Calculated properties

With r2SCAN meta-GGA, we obtain for Gd1 Mg2 N2 (space group #164) a volume of 13.3 Å³ per atom. With r²SCAN+rVV10, we obtain for Br9 Cs3 Zr2 (space group #160) a calculated band gap of 0.75 eV. Calculations on Ba2 Lu5 Na1 O10 (space group #14) with HSE06 hybrid DFT yield a formation energy of -3.21 eV per atom. Calculations on B2 O3 (space group #145) with DD-r²SCANH yield a calculated band gap of 12.69 eV. Experiment gives B2 O3 (α, hexagonal, P3121) a band gap of 9.0 eV. With r²SCAN+rVV10, we obtain for Cl4 F1 Pa1 (space group #9) a density of 3.81 g/cm³, an energy above competing phases of 1 meV/atom and a cohesive energy of 4.69 eV/atom. Calculations on vacancy-ordered double perovskite Cs₂TeCl₆ with r²SCAN+rVV10 yield a net magnetic moment of 0.00 μB per atom. With GGA-PBEsol, we obtain for cubic NaMgF₃ a volume of 11.9 Å³ per atom. Experimentally, NaMgF3 (Pnma) has a volume of 11.31 Å³/atom (diffraction). With r²SCAN+rVV10, we obtain for I4 La8 Ru3 (space group #166) a formation energy of -0.90 eV per atom. Calculations on Mn1 Os1 (space group #62) with GGA-PBE yield a formation energy of -0.01 eV per atom. With r²SCAN+D4, we obtain for F8 Ge1 Si1 (space group #88) a net magnetic moment of 0.00 μB per atom. With r²SCAN+rVV10, we obtain for β-SnF2 (space group P212121) a density of 5.10 g/cm³, an energy above competing phases of 8 meV/atom and a cohesive energy of 4.18 eV/atom. As measured, SnF2 (C2/c) has a cohesive energy of 3.81 eV per atom (heats of formation). As measured, SnF2 (monoclinic, C2/c) has a density of 4.8749 g/cm³ (single crystal, 293 K, buoyancy). Calculations on Ba1 O6 Pb1 Ra1 Te1 (space group #82) with r²SCAN, harmonic yield a lowest optical phonon at Γ (negative if imaginary) by r2SCAN of 23 cm⁻¹, a highest phonon at Γ without the LO shift by r2SCAN of 665 cm⁻¹, a lowest phonon among the waves that double the cell (negative if imaginary) by r2SCAN of 26 cm⁻¹, a most imaginary phonon (negative, or 0 if there is none) by r2SCAN of 0 cm⁻¹, a top of the phonon spectrum by r2SCAN of 674 cm⁻¹ and a mean phonon frequency by r2SCAN of 262 cm⁻¹.